Simulation summary

PBE+D3(BJ) predicts that SbTaP2I2 (space group P-6m2, #187) (P = 2 GPa) has a density of states within about 0.2 eV of the Fermi energy of 0.408 states/eV per atom.
LDA+SOC gives SbS (space group P63/mmc, #194) a density of states within about 0.2 eV of the Fermi energy of 0.466 states/eV per atom and a mean Fermi velocity ⟨vF⟩ of 7.951 10⁵ m/s.
DFT (PBE) predicts that Bi8AuPd (space group C222, #21) (-2.25% [010] uniaxial strain, lateral dimensions fixed) has a density of states within about 0.2 eV of the Fermi energy of 0.551 states/eV per atom.
revTPSS gives ZrSe2 (zirconium diselenide) (space group Fm-3m, #225) (remark: doubtful) a density of states within about 0.2 eV of the Fermi energy of 0.482 states/eV per atom.
DFT-LDA gives Fe6PtMn (space group P4/mmm, #123) (remark: doubtful) a density of states within about 0.2 eV of the Fermi energy of 1.252 states/eV per atom, a spin polarisation near the Fermi level of -8.77 % and a maximum site-projected spin moment of 2.132 μB.
AM05 predicts that SnInLa4Ge4 (space group P4/m, #83) (remark: doubtful) has a density of states within about 0.2 eV of the Fermi energy of 0.443 states/eV per atom.
Experimentally, Fe0.5Co0.5 (alloy) has an ordered moment of 2.9 μB (for Fe, neutron diffraction). DFT (r2SCAN) gives CoFe (space group R-3m) a density of states within about 0.2 eV of the Fermi energy of 0.704 states/eV per atom, a mean Fermi velocity ⟨vF⟩ of 3.751 10⁵ m/s, a spin polarisation near the Fermi level of -65.29 % and a maximum site-projected spin moment of 3.036 μB.
LAK predicts that Ge3Sn2C3 (space group P3m1, #156) (uniaxial [0001] strain of +3.6%) has a density of states within about 0.2 eV of the Fermi energy of 0.281 states/eV per atom.
MS2 predicts that NbMoRu2 (space group P4/mmm) (+1.5% biaxial strain in the (100) plane) has a density of states within about 0.2 eV of the Fermi energy of 1.097 states/eV per atom and an avg. in-plane stress (+ = tension) of 6.780 GPa.
r2SCAN+rVV10 predicts that PbSi3C (space group C2/m, #12) (P = 2 GPa) has a density of states within about 0.2 eV of the Fermi energy of 0.185 states/eV per atom.
DFT (PBEsol) predicts that TiTaSi2 (space group Cmmm, #65) has a density of states within about 0.2 eV of the Fermi energy of 0.509 states/eV per atom.
revPBE gives Ti3CN2 (space group I4/mmm, #139) a density of states within about 0.2 eV of the Fermi energy of 0.347 states/eV per atom.
DFT (PBE) predicts that Ru2CaPbO6 (space group I-42m, #121) (uniaxial [100] strain of -1%) has a density of states within about 0.2 eV of the Fermi energy of 0.541 states/eV per atom, a spin polarisation near the Fermi level of -40.61 %, a maximum site-projected spin moment of 0.945 μB, a strain energy Es of 0.528 meV/atom and an applied uniaxial stress (σ > 0 for tension) of -1.468 GPa.
DFT (r2SCAN) gives L11 PtCu (remark: doubtful) a density of states within about 0.2 eV of the Fermi energy of 0.397 states/eV per atom.
DFT (PBEsol) gives Ga2CGe (space group P63/mmc) a density of states within about 0.2 eV of the Fermi energy of 0.220 states/eV per atom.
DFT-LDA predicts that MoTiS4 (space group P-6m2, #187) ((0001) in-plane biaxial strain of +3%, no out-of-plane cell relaxation) (remark: doubtful) has a density of states within about 0.2 eV of the Fermi energy of 0.284 states/eV per atom.
WC predicts that Cu3NiPt (space group R3m, #160) ((0001) biaxial strain, ε = +3%) has a density of states within about 0.2 eV of the Fermi energy of 0.827 states/eV per atom, a spin polarisation near the Fermi level of -43.95 % and a maximum site-projected spin moment of 0.412 μB.
revPBE predicts that OsIrLi2O6 (space group R-3, #148) ((0001) biaxial strain, ε = -3%) has a density of states within about 0.2 eV of the Fermi energy of 0.445 states/eV per atom.
revPBE predicts that NiCo2S4 (nickel cobalt sulfide) (space group C2/m, #12) has a density of states within about 0.2 eV of the Fermi energy of 0.665 states/eV per atom, a Voigt–Reuss–Hill shear modulus of 44.38 GPa, a Young's modulus (Voigt–Reuss–Hill average) of 114.8 GPa, a Poisson's ratio from the Hill-averaged bulk and shear moduli of 0.294, an aggregate compressional wave velocity VP of 5.551 km s⁻¹ and a polycrystalline shear wave velocity of 3.001 km s⁻¹.
When FePd (P4/mmm) is measured, the ordered moment is 3.01 μB (for Fe, extrapolated from room temperature to 0 K, by neutron diffraction). revPBE gives L10 FePd a density of states within about 0.2 eV of the Fermi energy of 0.617 states/eV per atom, a mean Fermi velocity ⟨vF⟩ of 4.838 10⁵ m/s, a spin polarisation near the Fermi level of -57.25 % and a maximum site-projected spin moment of 2.888 μB.
LAK predicts that CrTaC2 (space group P4/mmm, #123) (P = 5 GPa) has a density of states within about 0.2 eV of the Fermi energy of 0.199 states/eV per atom, a mean Fermi velocity ⟨vF⟩ of 6.457 10⁵ m/s, a spin polarisation near the Fermi level of 19.82 % and a maximum site-projected spin moment of 2.552 μB.
DFT (PBEsol) predicts that B1 lanthanum monoselenide has a density of states within about 0.2 eV of the Fermi energy of 0.589 states/eV per atom and a mean Fermi velocity ⟨vF⟩ of 6.953 10⁵ m/s.
DFT (PBEsol) predicts that Pt (platinum) ((001) in-plane biaxial strain of +1.6%, no out-of-plane cell relaxation) has a density of states within about 0.2 eV of the Fermi energy of 1.866 states/eV per atom, a mean Fermi velocity ⟨vF⟩ of 4.121 10⁵ m/s, a strain energy Es of 13.40 meV/atom and an avg. in-plane stress (+ = tension) of 8.767 GPa.
RPBE predicts that TaVZr2Si4 (space group Pmmm) (at 2.5 GPa) has a density of states within about 0.2 eV of the Fermi energy of 0.466 states/eV per atom.